tetragonal NbIr2Cu intermetallic (I4/mmm); DFT (r2SCAN); resistivity from phonons at 300 K (in the basal plane) 16.82 μΩ cm; resistivity from phonons at 300 K (along c) 8.344 μΩ cm; electron-phonon coupling constant λ 0.349; electrons' mean free path at 300 K 7.983 nm
rhombohedral yttrium scandium indium nitride Y2Sc3In2N7 (R3m); r2SCAN+D3(BJ); hole mass (harmonic mean over directions) 0.463 m_e
rhombohedral strontium gold phosphide Sr2AuP (R-3m); rMS-RPBEl (remark: doubtful); hole mass (harmonic mean over directions) 0.728 m_e
monoclinic AlBN2 (Cm), biaxially strained by +1% in the (010) plane; hybrid DFT (HSE06); calculated smallest direct gap 3.983 eV
WZ indium monophosphide; hybrid DFT (HSE06); calculated smallest direct gap 1.474 eV [experiment: InP (P63mc): band gap = 1.42 eV (nanostructure, 300 K, photoluminescence)]
Ba2SrSc (P4mm); optB88-vdW; elastic constant C13 10.18 GPa; elastic constant C33 17.82 GPa; elastic constant C44 12.55 GPa; Poisson's ratio (Hill average) 0.230; longitudinal speed of sound in a polycrystal 2.654 km/s; transverse speed of sound in a polycrystal 1.572 km/s
monoclinic cesium potassium gold antimonide CsK3Au2Sb2 (Pm); DFT (r2SCAN); electron effective mass 0.37 m_e
Cr2RhAu5 (I4/mmm); DFT (r2SCAN); formation energy 0.0 eV/atom
rhombohedral indium tungsten oxide In6WO12 (R-3), under uniaxial strain of -3.6% in the [0001] direction; DFT (r2SCAN); lattice constant a 9.640 Å; lattice constant c 8.628 Å; density 7.639 g/cm³; mean distance to the nearest neighbour 2.026 Å; shortest distance from In to its first shell of neighbours 2.088 Å; longest distance from In to its first shell of neighbours 2.302 Å [experiment: unstrained In6WO12 (R-3): a = 9.472, c = 8.939 Å (diffraction)]
orthorhombic Hf4N4At3Br (Fmm2); rVV10; lowest optical phonon at the zone centre (negative if imaginary) 34.46 cm⁻¹
triclinic InSr2NaI2Br4 (P1), under 2 GPa pressure; DFT (LDA); volume 31 Å³/atom
InBN2 (P-4m2); EV93; hole mass (harmonic mean over directions) 0.334 m_e